Computed values

When BBaBiS4 (space group C2/m) is calculated with r²SCAN (remark: has imaginary modes; without LO-TO splitting), the highest zone-center phonon frequency is 906 cm⁻¹. When As2FeLiO7 (space group C2) is calculated with r2SCAN+U (remark: without LO-TO splitting), the highest zone-center phonon frequency is 922 cm⁻¹. When NiAlCr4S8 (nickel aluminum chromium sulfide) (space group F-43m) is calculated with r²SCAN (remark: without LO-TO splitting), the highest zone-center phonon frequency is 421 cm⁻¹. When CuLaSTe (space group P2_1/c) is calculated with r²SCAN (remark: without LO-TO splitting), the highest zone-center phonon frequency is 279 cm⁻¹. We ran r2SCAN+rVV10 on Br2Cl2CuRb2 (space group Cmce) (remark: without LO-TO splitting) and found that its highest zone-center phonon frequency is 307 cm⁻¹. When hexagonal Gd2O3 (space group P-3m1) is calculated with r²SCAN (remark: without LO-TO splitting), the highest zone-center phonon frequency is 475 cm⁻¹. As measured, Gd2O3 (Ia-3) has a highest zone-centre phonon of 569 cm⁻¹ (powder, Raman). We ran r²SCAN on MgSiP2 (space group Pna21) (remark: without LO-TO splitting) and found that its highest zone-center phonon frequency is 499 cm⁻¹. When Cd2ZnSe3 (space group Imm2) is calculated with r2SCAN+rVV10 (remark: without LO-TO splitting), the highest zone-center phonon frequency is 215 cm⁻¹. We ran r2SCAN+rVV10 on CsIn7S9 (space group Pmmn) (remark: without LO-TO splitting) and found that its highest zone-center phonon frequency is 359 cm⁻¹. We ran r2SCAN+rVV10 on CsEuBr3 (space group Pnma) (remark: without LO-TO splitting) and found that its highest zone-center phonon frequency is 157 cm⁻¹. When CoGaCrO4 (cobalt gallium chromium oxide) (space group P4_122) is calculated with r2SCAN+U (remark: without LO-TO splitting), the highest zone-center phonon frequency is 693 cm⁻¹. We ran r2SCAN+rVV10 on As3S6Sc (space group P2_1/m) (remark: has imaginary modes; without LO-TO splitting) and found that its highest zone-center phonon frequency is 392 cm⁻¹. When BaCo3O6 (barium cobalt oxide) (space group C2/m) is calculated with r2SCAN+U (remark: without LO-TO splitting), the highest zone-center phonon frequency is 619 cm⁻¹. When Ba3YScS6 (space group R-3c) is calculated with r2SCAN+rVV10 (remark: without LO-TO splitting), the highest zone-center phonon frequency is 324 cm⁻¹. When rhombohedral perovskite BaCeO3 is calculated with r²SCAN (remark: has imaginary modes; without LO-TO splitting), the highest zone-center phonon frequency is 679 cm⁻¹. We ran r2SCAN+rVV10 on AsBa2CuO (space group P2_1/m) (remark: without LO-TO splitting) and found that its highest zone-center phonon frequency is 390 cm⁻¹. When CuIn2S3Se (space group P1) is calculated with r²SCAN (remark: without LO-TO splitting), the highest zone-center phonon frequency is 313 cm⁻¹. When Ca2SiO4 (space group P21/c) is calculated with r²SCAN (remark: without LO-TO splitting), the highest zone-center phonon frequency is 1004 cm⁻¹. We ran r²SCAN on LaWN3 (space group R3c) (remark: without LO-TO splitting) and found that its highest zone-center phonon frequency is 983 cm⁻¹. When Pb4ZrTi3O12 (space group I4mm) is calculated with r²SCAN (remark: without LO-TO splitting), the highest zone-center phonon frequency is 830 cm⁻¹. We ran r²SCAN on cubic perovskite CdF3Rb (remark: without LO-TO splitting) and found that its highest zone-center phonon frequency is 421 cm⁻¹. When Bi6MnTe10 (bismuth manganese telluride) (space group R-3m) is calculated with r2SCAN+rVV10 (remark: without LO-TO splitting), the highest zone-center phonon frequency is 155 cm⁻¹. When CoMnO6Te (space group P4_2nm) is calculated with r2SCAN+U (remark: without LO-TO splitting), the highest zone-center phonon frequency is 744 cm⁻¹. When double perovskite La2MgO6Rh is calculated with PBEsol+U (remark: without LO-TO splitting), the highest zone-center phonon frequency is 665 cm⁻¹. When K2U3O8(TeO3)2 (space group P-1) is calculated with r²SCAN (remark: without LO-TO splitting), the highest zone-center phonon frequency is 833 cm⁻¹. When C15 Ni2Sc is calculated with r²SCAN (remark: without LO-TO splitting), the highest zone-center phonon frequency is 331 cm⁻¹. When C12H36Cl2MoP4 (space group I-42m) is calculated with r2SCAN+rVV10 (remark: without LO-TO splitting), the highest zone-center phonon frequency is 3153 cm⁻¹. When Cd(CH4N2S)2(SCN)2·2H2O (space group P-1) is calculated with r2SCAN+rVV10 (remark: without LO-TO splitting), the highest zone-center phonon frequency is 3564 cm⁻¹. We ran r²SCAN on cuprite (Cu2O) (remark: without LO-TO splitting) and found that its highest zone-center phonon frequency is 646 cm⁻¹. In the lab, Cu2O (Pn-3m) shows a highest zone-centre phonon of 79 meV (Γ4- (Γ15-) mode). When Sr2ZnO3 (strontium zinc oxide) (space group Immm) is calculated with r²SCAN (remark: has imaginary modes; without LO-TO splitting), the highest zone-center phonon frequency is 532 cm⁻¹. When B14Cl2Li10O25 (space group F23) is calculated with r²SCAN (remark: without LO-TO splitting), the highest zone-center phonon frequency is 1392 cm⁻¹. When LaCuGa3 (space group I4mm) is calculated with r²SCAN (remark: without LO-TO splitting), the highest zone-center phonon frequency is 221 cm⁻¹.